Simulation summary

marcasite-type RuP2 (Pnnm); PBEsol; frequency of the lowest Γ-point optical mode (negative values denote imaginary frequencies) 191.3 cm^-1; Tr(κL)/3 at 300 K 45.50 W m⁻¹ K⁻¹; mean κ_lat of the monoisotopic crystal at T = 300 K 49.55 W m⁻¹ K⁻¹
rock-salt MgSe (Fm-3m), +1.5% uniaxial strain along [110]; r²SCAN; electron band mass 0.30 m_e
hexagonal close-packed lanthanum, at p = 4 GPa; r²SCAN; atomic volume 32.7 Å³ per atom; vs observed: La (Fm-3m) at ambient pressure: volume = 37.30 Å³/atom (diffraction)
orthorhombic dicalcium silicide; LDA (remark: doubtful: the gap is so narrow that the bands may be crossed or inverted); calculated minimum direct band gap 0.071 eV; vs observed: band gap = 0.9 eV (298 K, from conductivity slope or optical absorption edge, not stated which)